{"compound": "orthorhombic OsB2", "space_group": "Pmmn", "system": "-1% biaxial strain in the (001) plane", "method": "GGA-PBEsol", "electron-phonon coupling constant λ": 0.435, "electrons' mean free path at 300 K [nm]": 7.496, "experiment": "unstrained OsB2 (Pmmn): electron–phonon coupling constant = 0.5 (by McMillan's formula, inverted McMillan formula)"}
{"compound": "tetragonal silica (SiO₂)", "space_group": "I4/m", "method": "r2SCAN meta-GGA", "remark": "without LO-TO splitting", "top optical phonon [cm-1]": 985, "experiment": "SiO2 (P42/mnm): highest zone-centre phonon = 966.2 cm⁻¹ (Raman)"}
{"compound": "rhombohedral Ga₃AlP₃Sb", "space_group": "R3m", "system": "in the unit cell of Ga₃AlAs₃Sb", "method": "GGA-PBEsol", "lowest optical phonon at the zone centre (negative if imaginary) [cm⁻¹]": 48.61}
{"compound": "LiBSe2", "space_group": "I-42d", "system": "at 3 GPa", "method": "r2SCAN meta-GGA", "change in volume [%]": -4.570}